Calculated properties

Calculations on Sc8In7HfF48 (R-3, no. 148) with HSE06 yield a calculated band gap of 1.51 eV.

Calculations on luzonite-type In3GaAs4 (P-43m) with r2SCANh yield a calculated band gap of 0.66 eV. When In0.75Ga0.25As (alloy, F-43m) is measured, the band gap is 0.57 eV (12 K, band-to-band photoluminescence peak).